Hf2GeSiO8 (Pm) by PBEsol → me* 0.47 mₑ
B2 CaTl, [001], [110] shear strain component = +2.25% by PBE+D3(BJ) (remark: without LO-TO splitting) → highest-frequency Γ mode without LO–TO splitting 145 cm⁻¹
InAg3O2 (Cmme), pressurized to 8 GPa by PBEsol → average volume per atom 15.3 A^3/atom
PdNi3Sn4 (Pm) by LDA → calculated band-gap energy 0.00 eV
Zn2As2O7 (C2/m), +2.4% biaxial strain in the (010) plane by MACE-MPA-0 (machine-learned potential) → E_strained − E_unstrained 6.667 meV/atom, average in-plane normal stress (+ tensile, − compressive) 3.528 GPa
ordered Al0.5Ga1.5O3 (R3), biaxially strained by -1.6% in the (10-10) plane by PET-OMAD-S (machine-learned potential) → E_strained − E_unstrained 5.914 meV/atom, average in-plane normal stress (+ tensile, − compressive) -6.370 GPa
Te (Pmma) by PBE+D3(BJ) (remark: doubtful) → average volume per atom 31.5 A^3/atom [measured: Te (P3121): volume 33.94 Å³/atom (diffraction)]
Heusler Co2FeSi by PW91 → total magnetic moment per atom 1.33 μB per atom [measured: saturation moment per atom 1.49 μB]
B2 YRh (Pm-3m) by LDA → DOS within ~0.2 eV of EF 0.532 states/eV per atom
In (I41/amd) by rev-vdW-DF2 → average volume per atom 28.5 A^3/atom [measured: In (I4/mmm): volume 26.14 Å³/atom (diffraction)]
ZrMoS5 (Pm) by PBE → average distance from the Zr site to its 6 nearest neighbors 2.560 Å
K2Ta2P3Cl3 (Amm2) by WC → average volume per atom 22.1 A^3/atom
Sr2TiSnO6 (I4/m) by PBE → cell parameter a 5.648 Å, unit-cell edge length c 8.111 Å, D_calc 5.619 g/cc, average nearest-neighbor distance ⟨dNN⟩ 2.115 Å
NbW (Cmmm) by PBE → ΔHf -0.05 eV per atom
SrCd3F8 (Pm-3m) by PBEsol → static dielectric constant κ 8.2
molybdomenite (PbSeO3) by r²SCAN+rVV10 → calculated Eg (direct) 3.469 eV [measured: band gap 3.17 eV]
Sr2ScNbO6 (P4/mmm) by PET-OMAD-S (machine-learned potential) → bulk modulus B 153 GPa
ordered Hf0.5Ti0.5IrSi2 (Pm), uniaxial [010] strain of -3%, laterally clamped by rVV10 → DOS within ~0.2 eV of EF 0.560 states/eV per atom, E_strained − E_unstrained 8.837 meV/atom, stress along the uniaxial loading direction (positive for tension) -6.384 GPa
MgAg2GeTe4 (I-4), biaxially strained by -0.8% in the (001) plane by PET-MAD-S 1.6 (machine-learned potential) → E_strained − E_unstrained 0.484 meV/atom, average in-plane normal stress (+ tensile, − compressive) -0.302 GPa
W2Mo2S3Te5 (Pm) by rev-vdW-DF2 → average volume per atom 22.5 A^3/atom
ordered Mg0.25Zn0.75O (Pm) by PBE0@PBE → calculated band-gap energy 3.87 eV [measured: Mg0.25Zn0.75O (alloy, wurtzite, P63mc): band gap 3.8 eV (film, 300 K, optical absorption)]
Mn3PtCu2Sb3 (P3m1) by LDA → DOS within ~0.2 eV of EF 0.427 states/eV per atom, electron spin polarization in an energy window around EF -17.82 %, largest on-site spin moment 4.079 μ_B
ordered Ge0.25Si0.75O2 (P3), biaxially strained by +1.2% in the (0001) plane by PBE0@PBE → calculated band-gap energy 7.38 eV
ordered LiInSi0.5Ge1.5O6 (P1) by MACE-MPA-0 (machine-learned potential) → ΔHf -2.06 eV per atom
ordered CuAl0.5Ga0.5O2 (P-3m1) by PBE → average volume per atom 10.8 A^3/atom
WZrS4 (P-6m2) by PBE+D3(BJ) → ΔHf -1.14 eV per atom
GaBAs2 (P-4m2) by r2SCAN → calculated Eg (direct) 0.961 eV
AgBiNCl (R3m), pressurized to 2 GPa by HSE06@PBE → calculated Eg (direct) 2.157 eV
cubic LiI, pressurized to 1 GPa by PBE → mean clamped-ion dielectric constant 4.253, static refractive index n(0) averaged over directions 2.062, Δn (ne − no) 0.000 [measured: LiI (Fm-3m) at ambient pressure: electronic permittivity 3.8, refractive index 1.96 (at 470 nm, Eu-activated)]
Au3Bi (Fm-3m) by PBEsol+SOC → mean magnitude of the group velocity on the Fermi surface 7.634 10⁵ m/s
LaLuO3 (P3m1) by PBEsol → ΔHf -3.59 eV per atom
In2GaAs3 (P63mc), biaxially strained by -0.5% in the (0001) plane by PBE → cell parameter a 4.242 Å, unit-cell edge length c 21.16 Å, D_calc 5.277 g/cc, average nearest-neighbor distance ⟨dNN⟩ 2.580 Å, distance from arsenic to the closest atom in its first coordination shell 2.502 Å, maximum first-shell As–neighbour separation r_max 2.686 Å